Simulation summary

AgCo<sub>2</sub>Ru in P3m1, at 6 GPa by PBEsol -> cell volume per atom 12 A^3/atom
Sn<sub>5</sub>S<sub>2</sub>Se<sub>3</sub> in R-3m by LDA -> cell volume per atom 25 A^3/atom
Ni<sub>2</sub>W in Immm, -1% equibiaxial strain in (001) by r²SCAN -> cell volume per atom 12 A^3/atom
Mo<sub>9</sub>W<sub>2</sub>Nb in Immm by PET-OMAD-S (machine-learned potential) -> cell volume per atom 16 A^3/atom
HgCd<sub>3</sub>SeTe<sub>3</sub> in R3m by LDA -> cell volume per atom 32 A^3/atom
Si<sub>3</sub>GeS<sub>8</sub> in I-42m by r²SCAN+D3(BJ) -> cell volume per atom 21 A^3/atom
Al<sub>4</sub>AsSb<sub>3</sub> in Amm2, at 3 GPa by PBEsol -> cell volume per atom 26 A^3/atom
AgAlSe2 in R-3m by PBEsol -> cell volume per atom 19 A^3/atom; vs experimental value: AgAlSe2 (I-42d): volume 23.83 Å³/atom (diffraction)
CaCs<sub>2</sub>I<sub>4</sub> in I4/mmm, +0.8% equibiaxial strain in (001) by PBEsol -> cell volume per atom 50 A^3/atom
LiBeAs in P4/nmm by PBEsol -> cell volume per atom 14 A^3/atom; vs experimental value: volume 14.57 Å³/atom (diffraction)
PtRhTi<sub>2</sub> in P4/mmm by MACE-MPA-0 (machine-learned potential) -> cell volume per atom 15 A^3/atom
GaIn<sub>3</sub>AsPSb<sub>2</sub> in Cm by LDA -> cell volume per atom 28 A^3/atom
Na<sub>2</sub>Ca<sub>2</sub>SbBi in P4mm by SevenNet-0 (machine-learned potential) -> cell volume per atom 35 A^3/atom
Zr<sub>3</sub>CaSr<sub>2</sub>N<sub>6</sub> in C2/m by HSE06 -> cell volume per atom 14 A^3/atom
Pb2NiN2 in Fmmm by PBEsol (remark: doubtful: it relaxed to a cell whose proportions differ from the given one's by over 8%) -> cell volume per atom 17 A^3/atom
NbIr3 in Pm-3m, +3% uniaxial strain along [111] by PET-OMAD-S (machine-learned potential) -> cell volume per atom 15 A^3/atom; vs experimental value: unstrained NbIr3 (Pm-3m): volume 14.72 Å³/atom (diffraction)
LaAgF<sub>4</sub> in P4/mmm by PBEsol+D3(BJ) -> cell volume per atom 15 A^3/atom
GaAl2N3 in I-4m2, -3% biaxial strain in the (001) plane by LDA -> cell volume per atom 10 A^3/atom
Cd<sub>5</sub>SSe<sub>3</sub>Te in R3m, +2.4% uniaxial strain parallel to [11-20] by r²SCAN -> cell volume per atom 30 A^3/atom
AlGaZn<sub>2</sub> in C2/m by HSE06 -> cell volume per atom 16 A^3/atom
KCs<sub>3</sub>H<sub>4</sub> in Cmmm by HSEsol -> cell volume per atom 29 A^3/atom
SrZnGaGe2 in I-4m2 by optB86b-vdW -> cell volume per atom 22 A^3/atom
CdAgLaSb<sub>2</sub> in P3m1, at 1 GPa by PET-OMat-S+D3(BJ) (machine-learned potential) -> cell volume per atom 27 A^3/atom
orthorhombic tin monosulfide in Pnma, at 3 GPa by optB86b-vdW -> cell volume per atom 23 A^3/atom; vs experimental value: SnS (Pnma) at ambient pressure: volume 24.19 Å³/atom (diffraction)